According to r2SCAN, Cr1 F6 Mg1 V1 (space group Pmn2_1) has a volume per atom of 12.2 A^3/atom.
In experiments on BiFeO3 (R3c), the volume is 12.40 Å³/atom (10 K, diffraction). At the r²SCAN+U level, β-BiFeO3 (space group Pnma) shows a volume per atom of 12.0 A^3/atom.
As measured, BiTaO4 (Pnna) has a volume of 13.72 Å³/atom (diffraction). According to HSE06, α-BiTaO4 has a volume per atom of 13.9 A^3/atom.
According to r2SCAN, BaZnBr4 (space group Pnna) has a volume per atom of 33.5 A^3/atom.
In experiments on Mn3Sn (P63/mmc), the volume is 15.77 Å³/atom (diffraction). According to r2SCAN, hexagonal Mn3Sn (space group P6_3/mmc) has a volume per atom of 16.5 A^3/atom.
At the r2SCAN level, B1 Li2 (space group Immm) shows a volume per atom of 13.8 A^3/atom.
In experiments on Al2SiO5 (P-1), the volume is 9.17 Å³/atom (298 K, diffraction). According to PBE0, kyanite (Al2SiO5) (space group P-1) has a volume per atom of 9.2 A^3/atom.
At the r2SCAN level, Ga4 O1 Se4 (space group R-3m) shows a volume per atom of 24.3 A^3/atom.